Calculations on the point defect V_Y^× (12-fold site) in Pd5Y2Si2 (P4/mmm) (36-atom cell, from the pure elements) with HSE06 (remark: doubtful: it includes the strain energy of another functional's geometry) yield a formation enthalpy of 4.61 eV.

With r2SCAN, we obtain for the point defect Ta_Zr (site 1 of 2) in InZr6Hf (P-6m2) (8.33% Ta) a density of states within about 0.4 eV of the Fermi energy of 0.913 states/eV per atom.

With SCAN+rVV10, we obtain for W5Mo7 (P2/m) a density of states within about 0.4 eV of the Fermi energy of 0.524 states/eV per atom.

With LDA, we obtain for the point defect V_Y^× in GaYF6 (Fm-3m) (32-atom cell) a total spin moment ms of the cell of 3 μ_B and a max. atomic spin moment ms of 0.301 μ_B.

Calculations on hexagonal magnesium diboride with r2SCAN yield a lattice parameter a of 3.071 Å and a lattice parameter c of 3.505 Å. Experiment gives it a = 3.085, c = 3.522 Å (hexagonal AlB2-type, 300 K, single-crystal x-ray diffraction).

With optPBE-vdW, we obtain for the (10-11) surface of MgZn2N2 (P-3m1) (7.7 Å film) a theoretical Eg of 0.41 eV.

Calculations on the (001) surface of NiCo5Mn6 (Immm) (18.0 Å film) with HSE06 yield a magnetic moment of 2.57 Bohr magnetons per atom.

With SOGGA11, we obtain for the point defect As_i^× in ordered K1.5Na0.5CuAs (Pm) (32-atom cell) (remark: doubtful) a total spin moment ms of the cell of 0.498 μ_B and a max. atomic spin moment ms of 0.064 μ_B.

Calculations on PtCoGe2 (P21/m) with r2SCAN yield a lattice parameter a of 5.359 Å, a b-axis lattice constant of 3.561 Å and a lattice parameter c of 6.118 Å.

With PBEsol, we obtain for In6Co (P4/mmm) a density of states within about 0.4 eV of the Fermi energy of 0.579 states/eV per atom.

Calculations on the (101) surface of Nb5S4 (I4/m) (6.2 Å film) with r2SCAN+SOC yield an electron work function of 3.70 eV.

With PET-OMAD-S (machine-learned potential), we obtain for ordered Ga0.8Al0.2P0.8As0.2 (I-4m2) a V/N of 20.7 A^3/atom.

With HSE06, we obtain for the (100) surface of orthorhombic vanadium pentoxide (Pmmn) (7.1 Å film) a theoretical smallest direct gap of 4.017 eV. In experiments on bulk V2O5 (Pmmn), the smallest direct gap is 2.3 eV (powder, diffuse reflectance).

Calculations on the point defect I_S (next to 2 Pd and 1 S) in PdPtS4 (P21/c) (12.5% I) with PBEsol+DMFT yield a largest screened d-shell local moment in the paramagnetic phase of 0.025 μ_B and a largest unscreened (instantaneous) d-shell local moment of 0.823 μ_B.

With HSE06, we obtain for Cu2RbI3 (Pnma) a ΔEf of -0.87 eV atom⁻¹.

Calculations on Hf2BaO5 (C2/m) with HSE06 yield a theoretical width of the largest electronic gap close to EF of 5.111 eV and a theoretical HOMO-LUMO gap of 5.111 eV.